DFT results

MACE-MPA-0 (machine-learned potential) run on BeHgS2 [No. 122] (remark: without LO-TO splitting) finished: highest optical phonon frequency at Γ = 458 cm⁻¹
PBEsol run on ordered LiMg0.5Hg0.5Sb [No. 115] (remark: without LO-TO splitting) finished: highest optical phonon frequency at Γ = 313 cm⁻¹
PET-OMAD-S (machine-learned potential) run on HfWTi2C4 [No. 160] (remark: without LO-TO splitting) finished: highest optical phonon frequency at Γ = 717 cm⁻¹
PBEsol run on infinite-layer CaCuO2, +0.75% uniaxial strain along [110] (remark: without LO-TO splitting) finished: highest optical phonon frequency at Γ = 593 cm⁻¹ [experiment: CaCuO2 (infinite-layer, P4/mmm): highest zone-centre phonon 573 cm⁻¹ (film, 300 K, infrared reflectivity)]